Ge4S2SeTe (Cm), (010) surface, 9.9 Å film | HSE06@PBE | theoretical min. direct gap: 1.272 eV
BiSb3Te6 (Pm, #6), 2D form, layer count 1 | HSEsol | theoretical min. direct gap: 1.229 eV; vs lab value: bulk BiSb3Te6 (alloy, R-3m): band gap 0.17 eV (FTIR absorption edge)
InGaN2 (Cm, #8) | PBE0@PBE | theoretical min. direct gap: 2.095 eV; vs lab value: In0.5Ga0.5N (alloy, wurtzite, P63mc): band gap 1.75 eV (film, 295 K, optical absorption)
wurtzite mercuric sulfide, (11-20) slab, film thickness 6.2 Å | hybrid DFT (HSE06) (remark: doubtful: the cells may differ in a second way, such as a distortion that only some of them made, so their differences needn't come from the stated change) | theoretical min. direct gap: 3.333 eV; vs lab value: bulk HgS (hexagonal, P3121): band gap 2.0 eV (300 K)
Ge3SSeTe (Cm, #8), (010) slab, film thickness 4.0 Å | DFT (PBE) | theoretical min. direct gap: 1.197 eV
hexagonal indium zinc sulfide (P63mc, #186) | PBE+D3(BJ) | theoretical min. direct gap: 0.263 eV; vs lab value: band gap 2.4 eV (hexagonal, powder, UV-vis diffuse reflectance)
zinc-blende InAs (F-43m), (110) surface, 4.3 Å film | hybrid DFT (HSE06) | theoretical min. direct gap: 2.263 eV; vs lab value: bulk InAs (F-43m): band gap 0.35 eV (bulk)
B2 caesium iodide, (110) slab, film thickness 6.4 Å | DFT (PBEsol) | theoretical min. direct gap: 3.544 eV; vs lab value: bulk CsI (Pm-3m): band gap 6.2 eV
InGa3Se4 (Cm, #8), 2D form, layer count 1 | HSE06@PBE | theoretical min. direct gap: 2.688 eV
Mg4CdO5 (Immm) | hybrid DFT (HSE06) | theoretical min. direct gap: 4.263 eV
GaAlSb2 (P3m1) | r²SCAN+rVV10 | theoretical min. direct gap: 0.354 eV
TiSnO4 (Cmmm, #65) | rev-vdW-DF2 | theoretical min. direct gap: 1.610 eV
indium(III) nitride (InN) (F-43m, #216), (110) slab, film thickness 8.9 Å | hybrid DFT (HSE06) | theoretical min. direct gap: 1.147 eV; vs lab value: bulk InN (zincblende, F-43m): band gap 0.61 eV (direct)
ScGe2SbS5 (P3m1, #156), 2D form, layer count 1 | DFT (r2SCAN) | theoretical min. direct gap: 0.972 eV
Ge2N2O (Cmc21, #36), (010) slab, film thickness 8.7 Å | DFT (PBEsol) | theoretical min. direct gap: 1.681 eV
ferruccite (sodium fluoborate) (Cmcm, #63), (001) slab, film thickness 6.9 Å | DFT (r2SCAN) | theoretical min. direct gap: 9.119 eV
thallium gallium ditelluride (TlGaTe2) (I4/mcm, #140) | DFT (PBE) (remark: doubtful: the gap is so narrow that the bands may be crossed or inverted) | theoretical min. direct gap: 0.257 eV
ilmenite-type LiNbO3 (R-3), (0001) surface, 9.5 Å film | HSE06@PBE | theoretical min. direct gap: 6.016 eV; vs lab value: bulk LiNbO3 (R3c): smallest direct gap 3.9 eV (single crystal, 298 K, direct transition)
2H-tungsten telluride (P63/mmc, #194), 2D form, 2-layer-thick film | HSE06@PBE | theoretical min. direct gap: 1.465 eV
sodium lanthanum oxide (NaLaO2), slab cut parallel to the (110) plane, thickness ≈ 8 Å | DFT (r2SCAN) | theoretical min. direct gap: 2.202 eV
ZnTe (F-43m), (110) surface, 13.1 Å film | HSE06@PBE | theoretical min. direct gap: 2.303 eV; vs lab value: bulk ZnTe (sphalerite, F-43m): band gap 2.25 eV (at Γ)
antimony tritelluride (Sb2Te3) (Pnma, #62), 2D form, 2-layer-thick film | PBE+D3(BJ) | theoretical min. direct gap: 0.668 eV
β-hafnium nitride bromide (R-3m, #166), 2D form, 2-layer-thick film | DFT (PBE) | theoretical min. direct gap: 2.415 eV
CdHgTe2 (P3m1, #156), (11-20) slab, film thickness 11.5 Å | hybrid DFT (HSE06) | theoretical min. direct gap: 1.579 eV